[PBEsol on HSE06 bands with spin–orbit coupling] HfSnS₄ (space group I-4, tetragonal): one-third of the trace of the electron mobility tensor at 300 K = 45.43 cm²/Vs, electron mobility perpendicular to the c axis at 300 K = 42.26 cm²/Vs, μe,∥c (300 K) = 51.78 cm²/Vs
[HSE06] LaYMo2N6 (space group Amm2), -2.25% biaxial strain in the (010) plane, other dimensions held: theoretical min. direct gap = 1.779 eV
[HSE06] ordered Zr₀.₅Ti₀.₅Ni₃ (space group Cmmm, orthorhombic): volume per atom = 12.1 Å³/atom
[PBEsol] Nb₄Mo₃Pt (space group Pmmm, orthorhombic) (remark: without LO-TO splitting): highest phonon wavenumber at q = 0 (without LO–TO splitting) = 257 1/cm
[HSE06] Fr₂AsP₂ (space group Fmmm, orthorhombic): theoretical energy gap = 1.20 eV
[HSE06] SrCa₂LaIr (space group P4/mmm, tetragonal): E_form = -0.30 eV per atom
[r2SCAN] Sc3GaO (space group Pm-3m): volume per atom = 16.3 Å³/atom
[MACE-MPA-0 (machine-learned potential)] Mn2B (space group I4/mcm), +2% biaxial strain in the (100) plane: strain energy = 10.32 meV atom⁻¹, mean in-plane normal stress in the tension-positive convention = 9.027 GPa
[HSE06] Ga₂Al₂N₃As (space group P3m1, trigonal), under 10 GPa pressure: theoretical energy gap = 0.00 eV
[optB88-vdW] AgInSe₂ (space group R-3m, rhombohedral), (11-20) plane strained biaxially by -0.75%: theoretical energy gap = 0.00 eV [measured: unstrained AgInSe2 (I-42d): band gap 1.18 eV]
[HSE06] Ta₂PtAl₃ (space group P6₃/mmc, hexagonal): C33 = 381.4 GPa, C44 = 119.0 GPa, ν (Hill average) = 0.243, isotropic aggregate VP = 5.537 km s⁻¹, polycrystalline transverse sound velocity = 3.228 km s⁻¹, Debye temperature (elastic) = 428.7 K
[PET-OMat-S (machine-learned potential)] Hf₂V₂CN₃ (space group Cmmm, orthorhombic): minimum optical phonon frequency ω_min at the Γ point (imaginary modes negative) = 126.7 1/cm
[MS2] LiZrRhSi (space group F-43m, cubic) (remark: doubtful): CBM effective mass = 0.86 mₑ
[HSE06] MgIr₂In (space group Fm-3m, cubic): theoretical energy gap = 0.00 eV
[LDA] rock-salt CaO (space group Fm-3m, cubic) (remark: without LO-TO splitting): highest phonon wavenumber at q = 0 (without LO–TO splitting) = 291 1/cm [measured: highest zone-centre phonon 295 cm⁻¹ (infrared dielectric response)]
[LDA] Ti6Nb2CN (space group Fm-3m) (remark: doubtful: it includes the strain energy of another functional's geometry): E_form = -0.64 eV per atom
[PET-MAD-S 1.6 (machine-learned potential)] Zn₂Hg₄Se₅Te (space group P3m1, trigonal) (remark: without LO-TO splitting): highest phonon wavenumber at q = 0 (without LO–TO splitting) = 219 1/cm
[HSEsol] Zr₃CoZn₂ (space group P4/mmm, tetragonal) (remark: not the ground state; doubtful): N(E) within ~0.2 eV of EF = 0.333 states/eV per atom
[MACE-MPA-0 (machine-learned potential)] YPtAs (space group P63mc): bulk elastic modulus = 113 GPa
[HSE06] LaPdMnGe₂ (space group I-4m2, tetragonal), under 5 GPa pressure: net magnetization = 0.88 μB/atom
[HSE06] ordered Mg₀.₅Zn₀.₅Se (space group Pmn2₁, orthorhombic): theoretical energy gap = 2.89 eV
[LDA] B₅N₃P₂ (space group Cm, monoclinic) (remark: doubtful: it includes the strain energy of another functional's geometry): E_form = -0.68 eV per atom
[LDA] HgScAu2Si2 (space group P-6m2): volume per atom = 17.5 Å³/atom
[optB88-vdW] Mo2Ru3Al (space group P4/mmm): N(E) within ~0.2 eV of EF = 0.911 states/eV per atom
[HSE06] A15 Ta3Au (space group Pm-3n), +0.5% biaxial strain in the (001) plane: N(E) within ~0.2 eV of EF = 1.082 states/eV per atom, strain energy = 1.207 meV atom⁻¹, mean in-plane normal stress in the tension-positive convention = 2.293 GPa
[HISS] Hf₂NiAl (space group Pmm2, orthorhombic): theoretical energy gap = 0.00 eV
[SCAN] NaZnIrH₆ (space group F-43m, cubic): volume per atom = 8.2 Å³/atom
[PBEsol0] K₂PoI₆ (space group I4/m, tetragonal): theoretical energy gap = 3.05 eV
[HISS+SOC] KCoSe₂ (space group R3m, rhombohedral): volume per atom = 21.1 Å³/atom
[MACE-MPA-0 (machine-learned potential)] HfS₂ (space group Pca2₁, orthorhombic) (remark: without LO-TO splitting): highest phonon wavenumber at q = 0 (without LO–TO splitting) = 331 1/cm [measured: HfS2 (1T, P-3m1): highest zone-centre phonon 340.2 cm⁻¹ (300 K, Raman scattering)]
[PET-OMat-S (machine-learned potential)] MgTiRu2 (space group P4/mmm): C44 = 69.67 GPa, ν (Hill average) = 0.289, isotropic aggregate VP = 5.592 km s⁻¹, polycrystalline transverse sound velocity = 3.045 km s⁻¹, Debye temperature (elastic) = 410.1 K
[PET-OMat-S+D3(BJ) (machine-learned potential)] ScAgSe₂ (space group R3m, rhombohedral), uniaxial strain ε = -1.5% along [0001]: strain energy = 1.581 meV atom⁻¹, stress along the uniaxial loading direction (positive for tension) = -1.401 GPa